First-principles data

R-niobium pentoxide, (110) surface plane, 3.7 Å slab by HSE06@PBE => electron affinity 3.41 eV [measured: Nb2O5 (phase not stated): electron affinity 4.33 eV]
hafnium titanate (No. 31), neutral V_Hf, periodic cell with 24 atoms by vdW-DF2 (remark: doubtful: the cell isn't fully relaxed) => net spin moment of the cell 4 μB, largest spin moment on one atom 0.997 μB
Ge2Si (No. 12), (100) surface plane, H-capped slab of thickness 5.9 Å by PBEsol => electron affinity 3.14 eV
Li3PSe4 (I-42m) by PBE+D3(BJ) => formation energy -0.74 eV per atom
FeB-type hafnium monosilicide (No. 62), (001) surface plane, 13.1 Å slab by revPBE (remark: doubtful: it includes the strain energy of another functional's geometry) => surface energy 2.20 J/m²
InGa3Al2N6 (No. 8), neutral N_i, periodic cell with 24 atoms by PBE => net spin moment of the cell 1 μB, largest spin moment on one atom 0.400 μB
GaP (P3m1), Mg substituting for Ga, 1 in 18 by r2SCAN (remark: doubtful) => net spin moment of the cell 0.244 μB, largest spin moment on one atom 0.018 μB
Ta4CrW3N8 (P3m1) by MS2 (remark: doubtful: it includes the strain energy of another functional's geometry) => energy of mixing from TaWN2 and TaCrN2 in the P-6m2 structure -63.92 meV/atom
tetragonal potassium hexafluoroantimonate (No. 132) by PBEsol (remark: doubtful) => lattice constant c 9.826 Å [measured: a = 5.16, c = 10.07 Å (single crystal, single-crystal X-ray diffraction)]
β-silicon nitride (No. 176), Se_N (site 2 of 2), substituted fraction x = 1/16 by GFN1-xTB (tight binding) => computed widest gap near the Fermi level 2.535 eV, computed gap between filled and empty levels 0.000 eV [measured: undoped Si3N4 (amorphous): band gap 5.0 eV (stoichiometric)]
Ge7Si (No. 156), Mn_Si, substituted fraction x = 1/4 by PW91 (remark: doubtful: the moment doesn't fit the electron count, so bands are partly filled on this k-mesh) => net spin moment of the cell 3.252 μB, largest spin moment on one atom 3.597 μB
Sr3ZrTiRuO9 (No. 156) by optB88-vdW => density of states within about 0.4 eV of the Fermi level 0.217 states/eV per atom, spin polarisation near the Fermi level -58.64 %, largest spin moment on one atom 1.306 μB
Mg6S5Se (P3m1), Sb substituting for Se, 1 in 4 by PBE (remark: doubtful: the moment doesn't fit the electron count, so bands are partly filled on this k-mesh) => net spin moment of the cell 0.778 μB, largest spin moment on one atom 0.438 μB
InGaAl2N4 (No. 111), Zn_Al, x_Zn = 25% by LDA (remark: doubtful: the moment doesn't fit the electron count, so bands are partly filled on this k-mesh) => net spin moment of the cell 0.761 μB, largest spin moment on one atom 0.180 μB
SnSiO4 (No. 65) by PBE => volume 10.2 Å³ per atom
hafnium oxide (No. 137), (100) surface plane, 5.4 Å slab by PBE => computed smallest direct gap 2.602 eV [measured: bulk HfO2 (phase not stated): smallest direct gap 5.9 eV]
CdZn4S3Se2 (No. 8), P_Se (site 2 of 2), substituted fraction x = 1/6 by LDA => lattice constant a 6.681 Å, lattice constant b 3.857 Å, lattice constant c 16.20 Å, mean distance from the doped site to its 4 nearest neighbours 2.276 Å, change in volume per atom -1.058 %
Cd2SiO4 (Pbam) by PBE+D3 => volume 11.1 Å³ per atom
WVS2Se2 (No. 187) by LDA => density of states within about 0.4 eV of the Fermi level 0.412 states/eV per atom, spin polarisation near the Fermi level -1.53 %, largest spin moment on one atom 0.155 μB
GaAlN2 (P3m1), neutral Al-on-Ga antisite (site 2 of 3), 48-atom cell, from the pure elements by PBE => formation energy -1.88 eV
NiSi3P4 (I-42m), neutral P interstitial, 32-atom cell, from the pure elements by PBEsol => formation energy 2.52 eV
alpha-gallium oxide (No. 167) by HSE06@PBE => computed widest gap near the Fermi level 3.999 eV, computed gap between filled and empty levels 3.999 eV [measured: band gap 5.1 eV (α, corundum)]
germanium nitride (No. 159), neutral V_N (site 3 of 4), periodic cell with 28 atoms by BLYP (remark: doubtful) => net spin moment of the cell 0.466 μB, largest spin moment on one atom 0.114 μB
Ta3MoWC5 (No. 44) by revPBE (remark: doubtful: the cell and its end members may not have kept one structure) => energy of mixing from Ta3Mo2C5 and Ta3W2C5 in the Immm structure -1.379 meV/atom
RuCoNi (No. 11) by PET-OMat-S (machine-learned potential) => volume 11.8 Å³ per atom
Cd2MnS3 (P3m1), In substituting for Cd (site 2 of 2), 25% In by r2SCAN (remark: not the ground state; doubtful: the moment doesn't fit the electron count, so bands are partly filled on this k-mesh) => net spin moment of the cell 9.286 μB, largest spin moment on one atom 4.335 μB
3R-molybdenum diselenide (No. 160), 2D sheet, number of layers: 3 by HSE06@PBE (remark: doubtful) => electron affinity 3.75 eV
InGaAlP3 (No. 20), (110) surface plane, 15.9 Å slab by HSE06@PBE => ionization potential 5.56 eV
TiPtSi2 (Pmn21), Ge substituting for Si (site 1 of 2), 6.25% Ge by PBE => lattice constant a 3.574 Å, lattice constant b 5.529 Å, lattice constant c 6.318 Å, mean distance from the doped site to its 8 nearest neighbours 2.629 Å, change in volume per atom 0.505 %
GeSnO4 (Cmmm), P substituting for O (next to 2 Ge and 1 Sn), 1 in 16 by PBEsol => lattice constant a 6.496 Å, lattice constant b 6.819 Å, lattice constant c 3.124 Å, mean distance from the doped site to its 3 nearest neighbours 2.300 Å, change in volume per atom 6.824 %
GdCuAs2 (No. 129), (100) surface plane, 7.9 Å slab by PBE => computed band gap 0.00 eV
Mg4SnSi3N8 (No. 156) by PBE => shear modulus (Hill average) 71.86 GPa, Young's modulus (Hill average) 183.5 GPa, elastic constant C11 248.8 GPa, elastic constant C12 99.87 GPa, elastic constant C13 68.40 GPa, elastic constant C33 264.3 GPa